First-principles data

Compound, Symmetry, System, experiment, Theory, Remark, Result
V2B3, "Cmcm, #63", -, -, PBE, -, incompressibility 281 GPa
Prussian blue analogue K2NiFe(CN)6, -, -, -, r2SCAN, -, ρ_calc 2.21 g/cc; signed distance to the hull of all other phases (positive above) 86 meV atom⁻¹; cohesive energy 5.47 eV atom⁻¹
NbTe3, "P21/m, #11", -, -, rev-vdW-DF2, -, magnetic moment per atom 0.00 μ_B/atom
Ca2MnO3Cl, P4/nmm, -, -, r2SCAN, -, largest local moment 3.03 μ_B; μ0M 0.00 T; energy of the lowest non-ferromagnetic order relative to the ferromagnetic state -25 meV per magnetic atom
KB2F7, P21/c, temperature: 300, -, "PET-MAD, anharmonic (SCPH), on a structure that the potential relaxed and DFT didn't", -, "static frequency of the softest supercell mode at 300 K from SCPH with an MLIP 14 cm⁻¹; lowest static phonon frequency among unit-cell-doubling modes at 300 K from SCPH using a machine-learning interatomic potential 14 cm⁻¹; σ^A (300 K, SCPH, MLIP, incl. zero-point motion) 0.33; F_vib(300 K, SCPH, MLIP) 43.9 meV atom⁻¹; degree of anharmonicity σ at 300 K from SCPH with a machine-learning interatomic potential, neglecting zero-point vibrations 0.38"
PdF4, Fdd2, -, -, r2SCAN, -, heat of formation -1.36 eV atom⁻¹
Ba2LaBiO6, "R-3, #148", -, -, r2SCAN, -, heat of formation -2.60 eV atom⁻¹
Sb2(HPO3)3, "P-1, #2", -, -, an optimally tuned hybrid (PBE-based), -, short-range HFX fraction αSR (tuned) 30.6 %; Wannier function spread (tuning orbital) 0.86 Å²
TiSe, Pnma, -, -, PBE, -, incompressibility 105 GPa
Ca3Co7Ni2B6, "Cmmm, #65", -, -, r2SCAN, -, cell volume per atom 10.7 Å^3/atom
WOsB3, P63mc, -, -, r2SCAN, -, magnetic moment per atom 0.00 μ_B/atom
K2AgSbS4, I-4, -, -, r2SCAN, -, magnetic moment per atom 0.00 μ_B/atom
FeTiTaO6, "P42nm, #102", -, -, r2SCAN+U, -, heat of formation -2.81 eV atom⁻¹
beryllium phosphide, "P-4m2, #115", -, -, r2SCAN+rVV10, -, magnetic moment per atom 0.00 μ_B/atom
Cs2InPb4, I422, -, -, r2SCAN, -, ρ_calc 5.76 g/cc; signed distance to the hull of all other phases (positive above) 57 meV atom⁻¹; cohesive energy 2.40 eV atom⁻¹
Hf5Nb3Te4, "P4mm, #99", -, -, r2SCAN+rVV10, -, magnetic moment per atom 0.00 μ_B/atom
La2CoO2Se2, "P42/nmc, #137", -, -, r2SCAN, -, heat of formation -2.51 eV atom⁻¹
TaSiAs, P4/nmm, -, -, r2SCAN, -, shear elastic modulus 109 GPa; Young's modulus of elasticity 269 GPa
Ti3As, Pm-3n, -, -, PBE, -, magnetic moment per atom 0.00 μ_B/atom
BaInIO6, P312, -, -, PBE, -, ρ_calc 5.26 g/cc; signed distance to the hull of all other phases (positive above) -26 meV atom⁻¹; cohesive energy 4.04 eV atom⁻¹
Li2MoTcO6, "R3, #146", -, -, r2SCAN, -, theoretical smallest direct gap 0.79 eV
RbNaNi2F6, P4mm, -, -, r2SCAN+U, -, ρ_calc 4.34 g/cc
LaPt5, P6/mmm, -, volume = 18.42 Å³/atom (diffraction), r2SCAN, -, cell volume per atom 18.8 Å^3/atom
sodium tetrafluoroborate, "Cmcm, #63", -, -, PBE, -, theoretical electronic band gap 7.64 eV
SrMn3O4, "R-3m, #166", -, -, r2SCAN+U, the magnetic order is undecided, magnetic moment per atom 0.00 μ_B/atom
Ba2Cu2CoO2S2, "I4/mmm, #139", -, -, r2SCAN, -, cell volume per atom 17.3 Å^3/atom
Ba2EuBiO6, C2/m, -, -, r2SCAN, -, magnetic moment per atom 0.00 μ_B/atom
UIrPtSi2, "P4/nmm, #129", -, -, r2SCAN, -, heat of formation -1.00 eV atom⁻¹
PbYCl5, P21/c, -, -, r2SCAN+rVV10, -, cell volume per atom 26.6 Å^3/atom
Nb2Ir5Pd, P4/mmm, -, -, r2SCAN, -, magnetic moment per atom 0.00 μ_B/atom
RbSb, "P212121, #19", -, -, "an optimally tuned hybrid (PBE-based, with a spin-orbit correction)", -, theoretical lowest direct band gap minus fundamental band gap from the optimally tuned hybrid 0.00 eV
BiAuO2, "C2/c, #15", -, -, r2SCAN, -, magnetic moment per atom 0.00 μ_B/atom